Computed values

Within DFT-PBEsol, Co3Pd [P63/mmc] is found to have a phonon-limited resistivity at 300 K of 3 μΩ cm.

B2 CuBe was studied in DFT-r2SCAN, where its phonon-limited resistivity at 300 K equals 4 μΩ cm.

orthorhombic trinickel phosphide [No. 63] was studied in DFT-r2SCAN, where its phonon-limited resistivity at 300 K equals 11 μΩ cm. In the lab, Ni3P (I-4) shows a resistivity of 48.5 μΩ cm (293 K).

Within DFT-r2SCAN, orthorhombic Sc3As2S [No. 71] is found to have a phonon-limited resistivity at 300 K of 17 μΩ cm.

Within PBEsol with spin–orbit coupling, hexagonal Ni3Sn is found to have a phonon-limited resistivity at 300 K of 11 μΩ cm. Experiment gives Ni3Sn (P63/mmc) a resistivity of 6.5 μΩ cm (single crystal, 300 K, resistivity with current along c).

Within DFT-PBEsol, tetragonal LaCo2As2 [No. 139] is found to have a phonon-limited resistivity at 300 K of 30 μΩ cm.

rhombohedral Zr3Al4C6 [No. 166] was studied in DFT-r2SCAN, where its phonon-limited resistivity at 300 K equals 36 μΩ cm.

Within PBEsol with spin–orbit coupling, In5Bi3 [I4/mcm] is found to have a phonon-limited resistivity at 300 K of 160 μΩ cm.

Within DFT-r2SCAN, orthorhombic LiNb2O5 [No. 63] is found to have a phonon-limited resistivity at 300 K of 76 μΩ cm.

hexagonal dihafnium selenide [No. 194] was studied in DFT-r2SCAN, where its phonon-limited resistivity at 300 K equals 63 μΩ cm.

WMo3 [R-3m] was studied in DFT-r2SCAN, where its phonon-limited resistivity at 300 K equals 6 μΩ cm.

Within PBEsol with spin–orbit coupling, rhombohedral PtSnSi [No. 166] is found to have a phonon-limited resistivity at 300 K of 19 μΩ cm.

Within PBEsol with spin–orbit coupling, hexagonal BaSn5 [No. 191] is found to have a phonon-limited resistivity at 300 K of 26 μΩ cm.

Within DFT-r2SCAN, tetragonal LaHf2Ir2 [No. 139] is found to have a phonon-limited resistivity at 300 K of 42 μΩ cm.

Within DFT-r2SCAN, cubic zirconium dodecaboride [No. 225] is found to have a phonon-limited resistivity at 300 K of 20 μΩ cm. Experimentally, ZrB12 (Fm-3m) has a resistivity of 17.95 μΩ cm (cubic dodecaboride (UB12 type), single crystal, 300 K, DC four-lead resistivity).

Within DFT-r2SCAN, orthorhombic Mo2RhPt [No. 25] is found to have a phonon-limited resistivity at 300 K of 12 μΩ cm.

tetragonal HfCuSiAs [No. 129] was studied in PBEsol with spin–orbit coupling, where its phonon-limited resistivity at 300 K equals 18 μΩ cm.

orthorhombic scandium monoxide [No. 59] was studied in DFT-r2SCAN, where its phonon-limited resistivity at 300 K equals 41 μΩ cm.

Within DFT-PBEsol, trigonal Fe3Co4Ge2 [No. 164] is found to have a phonon-limited resistivity at 300 K of 9 μΩ cm.

delta-NiIn was studied in DFT-r2SCAN, where its phonon-limited resistivity at 300 K equals 9 μΩ cm.

B2 ScRh [Pm-3m] was studied in DFT-r2SCAN, where its phonon-limited resistivity at 300 K equals 4 μΩ cm.

cubic Laves phase YCo2 [Fd-3m] was studied in DFT-PBEsol, where its phonon-limited resistivity at 300 K equals 39 μΩ cm.

Within DFT-r2SCAN, tetragonal HfGeSe [No. 129] is found to have a phonon-limited resistivity at 300 K of 20 μΩ cm.

Within DFT-r2SCAN, NiAs-type titanium(II) sulfide is found to have a phonon-limited resistivity at 300 K of 51 μΩ cm.

Within PBEsol with spin–orbit coupling, rhombohedral Bi3Se4 [No. 166] is found to have a phonon-limited resistivity at 300 K of 89 μΩ cm.

Y2NiCu [Amm2] was studied in DFT-r2SCAN, where its phonon-limited resistivity at 300 K equals 24 μΩ cm.

trigonal PrAl2Si2 [No. 164] was studied in DFT-r2SCAN, where its phonon-limited resistivity at 300 K equals 18 μΩ cm.

Within DFT-PBEsol, double perovskite Ba2ZnOsO6 is found to have a phonon-limited resistivity at 300 K of 140 μΩ cm.

Within DFT-r2SCAN, tetragonal Mg2Pt5B [No. 107] is found to have a phonon-limited resistivity at 300 K of 14 μΩ cm.

Within DFT-PBEsol, τ-manganese aluminum [No. 123] is found to have a phonon-limited resistivity at 300 K of 14 μΩ cm.

MgPdAgIn [F-43m] was studied in DFT-r2SCAN, where its phonon-limited resistivity at 300 K equals 6 μΩ cm.

orthorhombic Hf2TiN [No. 71] was studied in PBEsol with spin–orbit coupling, where its phonon-limited resistivity at 300 K equals 29 μΩ cm.